DFT results

Formula & Symmetry & System & Functional & Remark & Highest zone-center phonon [cm⁻¹] & experiment \\
\hline
La$_{2}$NP & R-3m & - & PET-OMAD-S (machine-learned potential) & without LO-TO splitting & 399 & - \\
Ti$_{2}$BiLaO$_{6}$ & R32 & - & MACE-MPA-0 (machine-learned potential) & without LO-TO splitting & 547 & - \\
Ga2AlAs3 & P3m1 & -1.6% biaxial strain in the (10-10) plane & GFN1-xTB (tight binding) & without LO-TO splitting & 341 & - \\
h-magnesia & - & - & DFT-PBE & without LO-TO splitting & 529 & MgO (rocksalt, Fm-3m): highest zone-centre phonon = 396 cm⁻¹ (single crystal, 300 K, infrared spectroscopic ellipsometry) \\
CaCdI4 & P2/m & - & PET-OMat-S+D3(BJ) (machine-learned potential) & without LO-TO splitting & 202 & - \\
cubic tungstic oxide & - & -1.2% [111] uniaxial strain & MACE-MPA-0 (machine-learned potential) & without LO-TO splitting & 587 & - \\
NiFe$_{7}$ & P-6m2 & - & MACE-MPA-0 (machine-learned potential) & without LO-TO splitting & 206 & - \\
AgAu$_{2}$N & #123 & +1% biaxial strain in the (001) plane & DFT-PBE & without LO-TO splitting & 441 & - \\
SnHfO$_{4}$ & Cmmm & +2.4% [100] uniaxial strain & DFT-PBEsol & without LO-TO splitting & 744 & - \\
Ga2CS & P3m1 & +3.6% biaxial strain in the (10-10) plane & DFT-PBEsol & without LO-TO splitting & 607 & - \\
HfSn$_{2}$SiO$_{8}$ & C2 & - & MACE-MPA-0+D3(BJ) (machine-learned potential) & without LO-TO splitting & 925 & - \\
molybdenum(IV) sulfide & - & sheet, strained -1.2% along both in-plane axes & DFT (LDA) & without LO-TO splitting & 483 & - \\
niobium monophosphide & Fm-3m & - & MACE-MPA-0 (machine-learned potential) & without LO-TO splitting & 257 & NbP (non-centrosymmetric body-centred tetragonal (NbAs type), I41md): highest zone-centre phonon = 389.2 cm⁻¹ (single crystal, 300 K, polarized micro-Raman) \\
ZrLu$_{2}$Ba & P-6m2 & - & PET-OMat-S (machine-learned potential) & without LO-TO splitting & 146 & - \\
HfSi5N8 & R-3m & - & DFT-PBEsol & without LO-TO splitting & 937 & - \\
CuAl$_{2}$ & P-3m1 & biaxial ε$_{∥}$ = -1%, (0001) plane & EAM (force field) & without LO-TO splitting & 327 & - \\